Computed values

PBEsol predicts that CuMoO4 in Cmcm has a maximum spin magnetic moment on a single atom of 0.625 μ_B.
mBEEF gives HfNb2V3N6 in P3m1 an electronic DOS in a window of about ±0.4 eV centered on the Fermi energy of 0.353 states/eV per atom.
rev-vdW-DF2 predicts that NbVSb4 in Cm has an electronic DOS in a window of about ±0.4 eV centered on the Fermi energy of 0.379 states/eV per atom.
r2SCAN gives Pb4Cd2Te5Se in C2/m a ΔEf of -0.49 eV per atom.
LAK predicts that BeAg2SiTe2Se2 in C2 has a strong-absorption edge at α = 10 × 10⁴ cm⁻¹ of 2.552 eV, a reflectance at 589 nm of 26.58 %, an index of refraction n for 589 nm light of 3.125, an extinction coefficient k at 589 nm of 0.104, an index of refraction n for 193 nm light of 1.999 and an extinction coefficient k at 193 nm of 1.797.
HSE12 predicts that a (0001) film of Ni2Sn3 (about 11 Å thick, with Au for the outermost Ni) has an electronic DOS in a window of about ±0.2 eV centered on the Fermi energy of 0.403 states/eV per atom.
HSE06 gives AgPbAsS3 in P21/c a mean atomic volume of 24.1 A^3/atom. Measurements on it find a volume of 22.90 Å³/atom (diffraction).
LDA predicts that a (101)-oriented Zr4CoPt surface in P4/mcc (6.2 Å film) has an electronic DOS in a window of about ±0.2 eV centered on the Fermi energy of 1.176 states/eV per atom.
LDA predicts that a silicon-on-indium substitution in La4InGa2 in R-3m (1 in 4) (remark: doubtful: it includes the strain energy of another functional's geometry) has a ΔE_sub of 0.17 eV.
PET-OMat-S (machine-learned potential) predicts that CaPt2Ga2 in I4/mmm has a bulk elastic modulus of 93 GPa.
r2SCAN gives a neutral uranium vacancy defect in K2UO4 in I4/mmm (35-atom cell, from the pure elements) an energy of formation of 21.51 eV.
HSE06 gives a (110)-oriented Pd2Au2Cu surface in C2/m (7.1 Å film) (remark: doubtful: it includes the strain energy of another functional's geometry) a surface energy σ of 1.37 J/m^2.
PBEsol gives a neutral zinc vacancy defect in Ca2Pt3Zn in R-3m (24-atom cell, from the pure elements) an energy of formation of 1.92 eV.
HSE06 predicts that a neutral hydrogen interstitial in CaFeO3 in Pnma (40-atom cell) (remark: doubtful: the cells may differ in a second way, such as a distortion that only some of them made, so their differences needn't come from the stated change) has an electronic DOS in a window of about ±0.4 eV centered on the Fermi energy of 0.066 states/eV per atom.
rev-vdW-DF2 gives LaLuO2Bi2S4 in Imma a mean atomic volume of 22.0 A^3/atom.
HISS gives a (010)-oriented CdHg4SeTe4 surface in Imm2 (4.6 Å film) an ionization energy of 5.76 eV.